1. Ag₆HfF₁₂ (space group R3̄), neutral V(Ag), Ag-rich chemical potentials: r²SCAN+rVV10 energy of formation 1.1 eV
2. NbIr(101) surface (space group P4/mmm): r²SCAN+rVV10 surface energy σ 2.7 J/m^2
3. wurtzite CdTe (space group P63mc): r²SCAN+rVV10, harmonic softest optical mode frequency at the Γ point (r2SCAN, negative for an unstable mode) 26 cm-1, r2SCAN wavenumber of the highest optical mode at Γ excluding the non-analytical term 147 cm-1, lowest cell-doubling phonon frequency (r2SCAN, negative if imaginary) 23 cm-1, r2SCAN imaginary soft-mode frequency (most negative value, 0 if none) 0 cm-1, maximum phonon frequency (r2SCAN) 167 cm-1, average phonon frequency ⟨ω⟩ calculated with r2SCAN 101 cm-1; vs observed: CdTe (F-43m): highest zone-centre phonon 141 cm⁻¹ (Raman scattering)
4. Ag₂CdGeSe₄ (space group I4̄), neutral V(Ag), Ag-rich chemical potentials: r²SCAN+rVV10 energy of formation 0.5 eV
5. Ba4CoO6 (space group R-3c), (01-12) surface, no spin: r²SCAN+rVV10 surface energy σ 1.0 J/m^2
6. Ba₂ZnTeO₆ (space group R3̄m), ion: Cu, by: interstitial, directions: 1: r²SCAN (on a learned potential's structures, which DFT didn't relax again where its forces were small, with any size correction from that potential's own relaxations) (remark: here with no correction for the supercell's size) Em (Cu_i, lowest-barrier path) 0.682 eV
7. CaRh₂O₄ (space group Pnma): HSE06 theoretical minimum vertical gap between the valence and conduction bands 2.77 eV, theoretical band-gap energy (incl. SOC) 2.76 eV
8. LiBa₄Mo₂N₇(102̄) surface (space group P2/c): r2SCAN (remark: perhaps lowered by a distortion) surface energy σ 0.8 J/m^2
9. ZnAlSbTe (space group R3m): r2SCAN formation energy per atom -0.4 eV/atom
10. thallium magnesium fluoride fluoroperovskite(211) surface: r2SCAN surface energy σ 0.6 J/m^2
11. PbZrO3 (space group Amm2): HSE06 HSE06 conduction-band complexity factor 2.1, HSE06 conduction-band effective mass in the light-mass direction 0.36 m0, HSE06 electron effective mass along the heaviest direction 0.51 m0, smallest HSE06-calculated vertical energy difference between the electron band and the next band near the CB edge 1.5 eV, assured electron complexity factor (HSE06) 2.1, assured m*_DOS,e (HSE06) 0.67 m0
12. AuMo₆Se₈ (space group R3̄): r2SCAN net magnetic moment μ 0.0 μ_B/atom